Simulation summary

## yttrium scandium indium nitride YSc₄InN₆ in Amm2, +2.4% biaxial strain in the (001) plane
r2SCAN results
cell volume per atom: 14.6 Å^3/atom

## FeSbI in Pmn2₁
PBEsol results
cell volume per atom: 21.2 Å^3/atom

## SnGe2Te3 in P3m1
PBEsol results
cell volume per atom: 27.6 Å^3/atom

## Ta3NbO10 in Pm, at 5 GPa
PBEsol results
cell volume per atom: 13.5 Å^3/atom

## tin strontium titanium oxide SnSrTi₂O₆ in P4/mmm
MACE-MPA-0+D3(BJ) (machine-learned potential) results
cell volume per atom: 12.1 Å^3/atom

## Mg₇Ti intermetallic in P-6m2, +1.5% biaxial strain in the (0001) plane
SevenNet-l3i5 (machine-learned potential) results
cell volume per atom: 22.4 Å^3/atom

## molybdenum cobalt nickel silicide MoCoNiSi₆ in Imm2
PBE results
cell volume per atom: 14.0 Å^3/atom

## Mg3ZnCd2S3Se3 in Cm, +3% uniaxial strain along [010]
PBE results
cell volume per atom: 25.5 Å^3/atom

## tin vanadium nitride SnVN₂ in R-3m
PBE results
cell volume per atom: 12.5 Å^3/atom

## perovskite TaKO₃
PBE results
cell volume per atom: 13.1 Å^3/atom
observed: volume 12.69 Å³/atom (298 K, diffraction)

## Fe6PtAu in P4/mmm
EAM (force field) results
cell volume per atom: 12.4 Å^3/atom

## MgGeN2 in R-3m
PBEsol results
cell volume per atom: 9.5 Å^3/atom

## strontium cadmium antimonide SrCd₂Sb₂ in P-3m1
PBE results
cell volume per atom: 31.4 Å^3/atom
observed: volume 30.04 Å³/atom (diffraction)

## A-type Lu₂O₃ in P-3m1
PBE+D3 results
cell volume per atom: 12.9 Å^3/atom
observed: Lu2O3 (I213): volume 13.94 Å³/atom (diffraction)

## TiNiSi4 in R-3m
LDA results
cell volume per atom: 14.2 Å^3/atom

## vanadium nickel silicide VNiSi₄ in R-3m
PBEsol results
cell volume per atom: 13.8 Å^3/atom

## magnesium zinc oxide MgZn₂O₃ in Cm, +2.4% biaxial strain in the (100) plane
MACE-MPA-0 (machine-learned potential) results
cell volume per atom: 12.6 Å^3/atom

## Fe5CoPtNi in P4/mmm, -0.8% uniaxial strain along [010]
MACE-MPA-0 (machine-learned potential) results
cell volume per atom: 12.4 Å^3/atom

## ordered In₀.₅Al₀.₅P in R3m, +2.4% uniaxial strain along [11-20]
r²SCAN+rVV10 results
cell volume per atom: 23.1 Å^3/atom

## kappa-phase CoRe₄Hf₉
PBE results
cell volume per atom: 19.2 Å^3/atom

## SbNbO₄ in Cmmm
MACE-MPA-0 (machine-learned potential) results
cell volume per atom: 14.0 Å^3/atom
observed: SbNbO4 (Pna21): volume 13.47 Å³/atom (diffraction)

## RuWO5 in I4mm
PET-OMat-S (machine-learned potential) results
cell volume per atom: 17.5 Å^3/atom

## barium manganese oxide BaMnO₃ in P6₃mc, spins alternating (0001) planes
PBEsol results
cell volume per atom: 13.1 Å^3/atom
observed: BaMnO3 (P63/mmc): volume 13.54 Å³/atom (diffraction)

## CaCd2 in I4/mmm
PBEsol results
cell volume per atom: 24.4 Å^3/atom